DFT results

| Formula | Symmetry | Theory | Result | expt. |
|---|---|---|---|---|
| hcp Pr | P63/mmc | r²SCAN | modulus of elasticity in shear 13.0 GPa; elastic modulus 32.7 GPa; ν 0.26; density ρ 6.25 g/cc; bulk modulus 22.0 GPa; universal anisotropy index A^U 0.14 | Pr (4-layer polytype, P63/mmc): Young's modulus 37.3 GPa (CRC handbook value); Pr (ABAC hexagonal, P63/mmc): density 6.77 g/cm³ (298 K); Pr (hexagonal, P63/mmc): bulk modulus 28.8 GPa; Pr (α, P63/mmc): shear modulus 13.5 GPa; Pr (α-La type (dhcp), P63/mmc): Poisson's ratio 0.31 |
| monoclinic Cr₂Ga₂V | C2/m, monoclinic | r²SCAN | atomic volume 15 Å^3/atom | - |